- Mn2VO6 [Pbcn]: r²SCAN+U volume 9.6 Å³/atom
- sodium chromate (Na₂CrO₄) [No. 82]: DFT-r2SCAN volume 15.2 Å³/atom; vs experimental value: Na2CrO4 (Cmcm): volume 13.84 Å³/atom (diffraction)
- NaCoF₄ [No. 14]: r²SCAN+U volume 11.9 Å³/atom
- BeMn₂N₂ [No. 139]: DFT-r2SCAN volume 13.8 Å³/atom
- RhNbO₄ [No. 65]: DFT-r2SCAN volume 11.1 Å³/atom
- Au₃Hg [No. 166]: DFT-r2SCAN volume 18.6 Å³/atom
- NaCl-type strontium selenide: DFT-PBE volume 31.2 Å³/atom; vs experimental value: volume 30.23 Å³/atom (diffraction)
- SrCaNCl [P21/m]: r²SCAN+rVV10 volume 20.7 Å³/atom
- K3NiCl5 [P63/mcm]: r²SCAN+U volume 25.1 Å³/atom
- lithium hexafluoroniobate (LiNbF₆) [No. 148]: DFT-r2SCAN volume 13.4 Å³/atom
- Y₂Pt₂BiSb [No. 115]: DFT-PBE volume 24.9 Å³/atom
- hexagonal europium(III) oxide: DFT-r2SCAN volume 14.3 Å³/atom; vs experimental value: Eu2O3 (Ia-3): volume 16.05 Å³/atom (diffraction)